Computed values

Task: estimate the optB88-vdW result for cubic HgMnO3 (mercury manganese oxide) [Pm-3m].
Answer: largest single-site spin moment (m_max) 2.608 μ_B

Q: What does r2SCAN+rVV10 give for monoclinic dichromium pentafluoride [C2/c]?
A: The largest single-site spin moment (m_max) is 3.038 μ_B.
Measurements on it find an ordered moment of 2.66 μB (for Cr, 2 K, neutron powder diffraction).